Computed values

TaCr5 (Cmmm) by PBEsol => heat of formation 0.06 eV atom⁻¹
HfZr5N6 (P-62m), at the lattice parameters of HfZr5O6 by r²SCAN => mean nearest-neighbor separation 2.196 angstrom, ⟨d⟩ from the N site to its 5 NNs 2.238 angstrom
MnPt4Zn (P4/mmm) by rev-vdW-DF2 (remark: not the ground state; doubtful: it includes the strain energy of another functional's geometry) => heat of formation -0.30 eV atom⁻¹
ordered Sn0.5Si0.5O2 (P312), P312 atomic arrangement with 12% mixed pairs by PBEsol => V/N 19.5 Å3/atom
NaLi2Rh3Se6 (R-3) by PBEsol => V/N 18.6 Å3/atom
Ti2Mo5Co (Pmmm), +3% strain applied along the [100] axis by EAM (force field) => E_strained − E_unstrained 9.712 meV/atom, uniaxial stress (tension positive) 6.558 GPa
Sc2RuFeO6 (P4/mmm) by r²SCAN => net magnetic moment μ 0.58 Bohr magnetons per atom
Zr6O3N (R-3) by r²SCAN => calculated VBM–CBM gap 0.00 eV
KLaS2 (R-3m) by CHGNet 0.3.0 (machine-learned potential) => V/N 29.5 Å3/atom; vs experimental value: volume = 28.79 Å³/atom (300 K, diffraction)
SiCl2F3I (Cmce), at 0.5 GPa by r2SCAN+D3(BJ) => V/N 21.7 Å3/atom
BaSiCl6 (Fm-3m) by HSE06 => lattice parameter along the a axis 10.51 angstrom, crystal density 2.165 g/cc, mean nearest-neighbor separation 2.314 angstrom
Ta2Nb2VN5 (P-6m2) by LAK => calculated VBM–CBM gap 0.00 eV